compound & space group & expt. & method & remark & result \\
\hline
Y2InGe2 & P4/mbm & - & the RPA on formation and cohesion (on PBEsol's orbitals) & from fcc In & E_f (RPA) -0.78 eV atom⁻¹ \\
YScB4 & P6/mmm & - & the RPA on formation and cohesion (on PBEsol's orbitals) & - & E_f (RPA) -0.76 eV atom⁻¹; cohesive energy E_coh from ACFDT-RPA 5.70 eV atom⁻¹ \\
Pd3Sb & I4/mmm & - & the RPA on formation and cohesion (on PBEsol's orbitals) & - & E_f (RPA) -0.44 eV atom⁻¹; cohesive energy E_coh from ACFDT-RPA 3.77 eV atom⁻¹ \\
Li5In & C2/m & - & the RPA on formation and cohesion (on PBEsol's orbitals) & from fcc In & E_f (RPA) -0.19 eV atom⁻¹ \\
cuprite (cuprous oxide) & - & formation enthalpy = -171 kJ/mol (298 K), cohesive energy = 1094.4 kJ/mol, or 3.7809 eV per atom (standard enthalpy of atomisation at 298 K) & the RPA on formation and cohesion (on PBEsol's orbitals) & - & E_f (RPA) -0.51 eV atom⁻¹; cohesive energy E_coh from ACFDT-RPA 3.46 eV atom⁻¹ \\
YPt4Al & Cmmm & - & the RPA on formation and cohesion (on PBEsol's orbitals) & - & E_f (RPA) -1.01 eV atom⁻¹ \\
NbNiSi & Pnma & - & the RPA on formation and cohesion (on PBEsol's orbitals) & - & E_f (RPA) -0.71 eV atom⁻¹ \\
YB & Cmcm & - & the RPA on formation and cohesion (on PBEsol's orbitals) & - & E_f (RPA) -0.44 eV atom⁻¹; cohesive energy E_coh from ACFDT-RPA 5.20 eV atom⁻¹ \\
LiCaN & Pnma & formation enthalpy = -217 kJ/mol (powder, high-temperature oxide melt drop solution calorimetry) & the RPA on formation and cohesion (on PBEsol's orbitals) & - & E_f (RPA) -0.70 eV atom⁻¹; cohesive energy E_coh from ACFDT-RPA 3.30 eV atom⁻¹ \\
ZrTiB4 & P6/mmm & - & the RPA on formation and cohesion (on PBEsol's orbitals) & from hcp Zr and hcp Ti & E_f (RPA) -1.05 eV atom⁻¹ \\
B1 lanthanum monoselenide & - & formation enthalpy = -405 kJ/mol, or -2.099 eV/atom (cubic, 298 K) & the RPA on formation and cohesion (on PBEsol's orbitals) & - & E_f (RPA) -2.09 eV atom⁻¹ \\
PdAl & P213 & PdAl (phase not stated): formation enthalpy = -39 kcal/mol, or -0.846 eV/atom (298 K) & the RPA on formation and cohesion (on PBEsol's orbitals) & - & E_f (RPA) -0.94 eV atom⁻¹; cohesive energy E_coh from ACFDT-RPA 4.31 eV atom⁻¹ \\
NbNiB & Cmcm & - & the RPA on formation and cohesion (on PBEsol's orbitals) & - & E_f (RPA) -0.59 eV atom⁻¹ \\
MoPt2 & Immm & - & the RPA on formation and cohesion (on PBEsol's orbitals) & - & E_f (RPA) -0.41 eV atom⁻¹ \\
delta-Ni2Al3 & P-3m1 & formation enthalpy = -282.6 kJ/mol (δ) & the RPA on formation and cohesion (on PBEsol's orbitals) & - & E_f (RPA) -0.57 eV atom⁻¹ \\
LaNiSi2 & Cmcm & - & the RPA on formation and cohesion (on PBEsol's orbitals) & - & E_f (RPA) -0.79 eV atom⁻¹ \\